First-principles data

formula, symmetry, case, functional, remark, V/N [Å3/atom], experimental value
TiTa4, R-3m, -, DFT (PBEsol), -, 17.4, -
LaCO₃F, P-62m, -, DFT (PBEsol), -, 12.2, -
K2NiF4-type Sr₂VO₄, -, -, r²SCAN+D3(BJ)-ATM, -, 13.0, volume 13.22 Å³/atom (diffraction)
vacancy-ordered double perovskite rubidium hexabromopalladate(IV), Fm-3m, -, SevenNet-l3i5+D3(BJ) (machine-learned potential), -, 31.1, volume 27.94 Å³/atom (diffraction)
Li₂GeSSe₂, Imm2, -, HSE06 hybrid DFT, -, 22.2, -
HfTiCu, I4mm, -, WC, -, 16.4, -
ScHf₃Ta₂, P-62m, -, MACE-MPA-0 (machine-learned potential), -, 20.9, -
Sc₂Ag₂C, R-3m, -, r2SCAN meta-GGA, -, 17.3, -
1T-palladium diselenide, P-3m1, at 4 GPa, DFT-LDA, -, 17.9, PdSe2 (Pbca) at ambient pressure: volume 21.20 Å³/atom (diffraction)
lautite (CuAsS), Pnma, -, DFT (PBEsol), -, 18.9, volume 19.37 Å³/atom (diffraction)
GaAl₂BN₄, I-4, -1% biaxial strain in the (001) plane, PET-MAD-S 1.6 (machine-learned potential), -, 9.2, -
KNaTl2O2, Cm, -, DFT (PBEsol), -, 21.5, -
rock-salt tantalum(IV) carbide, -, -0.5% biaxial strain in the (110) plane, AM05, -, 10.8, unstrained TaC (Fm-3m): volume 11.04 Å³/atom (diffraction)
Ta₂WRh, Fm-3m, -, vdW-DF-cx, -, 16.2, -
KSr₂AsO, P4/mmm, -, DFT (PBEsol), -, 24.4, -
wurtzite BeO, P63mc, -1% uniaxial strain along [11-20], Tersoff (force field), -, 7.4, unstrained BeO (P63mc): volume 6.90 Å³/atom (diffraction)
Ga₂NAs, P3m1, +0.5% biaxial strain in the (11-20) plane, DFT-LDA, -, 16.5, -
CuInSiTe₄, I-4, -, DFT (PBEsol), -, 30.3, -
Ti₃PtN, Pmmm, -, DFT (PBEsol), -, 13.3, -
ScSnIO₆, P312, +2.4% biaxial strain in the (0001) plane, r2SCAN meta-GGA, -, 14.5, -
PbFCl-type zirconium oxide sulfide, -, -, DFT (PBEsol), -, 13.4, ZrOS (P213): volume 15.40 Å³/atom (diffraction)
FeRh₂In, P4/mmm, at 9 GPa, HSE06 hybrid DFT, -, 14.4, -
Ga3AlNSb3, Pmm2, -, DFT (PBEsol), -, 23.4, -
Sr₂CuCoSi₂, P-4m2, -, r2SCAN meta-GGA, -, 23.8, -
ordered MgGe₀.₅Si₀.₅N₂, I-4, -, DFT (PBEsol), -, 11.2, -
Pb₃Zn₂Te₅, I-4m2, -, PET-MAD-S 1.6 (machine-learned potential), -, 38.8, -
RhGeO₄, Cmmm, -1% uniaxial strain along [010], DFT (PBEsol), -, 9.8, -
ordered Sn₀.₄Si₀.₄Ge₀.₂, Cm, -, SevenNet-0 (machine-learned potential), -, 26.8, -
Pt₇Ni₂, P-31m, at 7.5 GPa, DFT (PBEsol), -, 13.8, -
Cu2N2C2SO, Pm, -, MACE-MPA-0+D3(BJ) (machine-learned potential), doubtful: it relaxed to a cell whose proportions differ from the given one's by over 8%, 14.7, -
CaCo₂Si₂, I4/mmm, -, TM, -, 14.5, -
ordered Zn₀.₅Hg₀.₅S₀.₅Te₀.₅, Pmm2, -, r²SCAN+SOC, -, 26.7, -